First-principles data

[rev-vdW-DF2] monoclinic ZrS₃ (zirconium trisulphide) in #11: V/N = 20.8 Å³/atom
[DFT (r2SCAN)] L10 MnIr in #123: V/N = 13.6 Å³/atom [experiment: volume = 13.53 Å³/atom (diffraction)]
[DFT (r2SCAN)] tetragonal YZrGa in #139: V/N = 23.7 Å³/atom
[r²SCAN+rVV10] tetragonal MgHgSe₂ in #122: V/N = 27.4 Å³/atom
[DFT (r2SCAN)] cubic BaSrYSbO₆ in #216: V/N = 14.7 Å³/atom
[r²SCAN+rVV10] monoclinic AsSe₂ in #5: V/N = 26.5 Å³/atom
[hybrid DFT (HSE06)] thortveitite-type indium digermanate in #12: V/N = 13.0 Å³/atom [experiment: volume = 12.54 Å³/atom (diffraction)]
[DFT (r2SCAN)] Mg6Ge2Si in Immm: V/N = 21.4 Å³/atom